[PET-OMat-S (machine-learned potential)] Co2MnPd in P4/nmm: volume = 12 Å³ per atom
[DFT (r2SCAN)] orthorhombic V6Cu3Ag in Amm2, #38, -2% biaxial strain parallel to (100): unit cell dimension a = 4.367 Å, lattice parameter b = 4.215 Å, unit cell dimension c = 13.94 Å, ρ_calc = 7.820 g/cm³, average nearest-neighbor distance = 2.500 Å, distance from silver to the closest atom in its first coordination shell = 2.503 Å
[r2SCAN+rVV10] orthorhombic MoO3 in Cmcm, #63, uniaxial [010] strain of +1%: calculated smallest valence-to-conduction band gap at the same k-point = 1.209 eV; vs experiment: MoO3 (orthorhombic alpha-MoO3, Pnma): smallest direct gap 3.2 eV (nanostructure, diffuse reflectance spectroscopy)
[DFT (r2SCAN)] Mg4ZnGa in P4/mmm, +3% uniaxial strain along [100]: unit cell dimension c = 10.79 Å, ρ_calc = 3.271 g/cm³, average nearest-neighbor distance = 2.857 Å, distance from zinc to the closest atom in its first coordination shell = 2.841 Å, d_max from Zn to its first coordination shell = 2.841 Å, mean transverse normal strain = -0.957 %
[TPSS] tetragonal Ba2InSbO6 in P4/mmm, #123 (remark: doubtful: the gap is so narrow that the bands may be crossed or inverted): calculated smallest valence-to-conduction band gap at the same k-point = 1.294 eV
[DFT (LDA)] monoclinic In2GaAs3 in C2/m, #12, +2% biaxial strain parallel to (001): DOS near E_F (about ±0.4 eV) = 0.345 states/eV per atom
[MACE-MPA-0 (machine-learned potential)] cubic Lu2RuIr in Fm-3m, #225: volume = 18 Å³ per atom
[DFT (r2SCAN)] monoclinic RuCuAl4 in C2/m, #12: unit cell dimension a = 8.885 Å, lattice parameter b = 3.170 Å, unit cell dimension c = 6.285 Å, ρ_calc = 5.460 g/cm³, average nearest-neighbor distance = 2.581 Å, angle between the a and c axes of the conventional cell = 110.6 degrees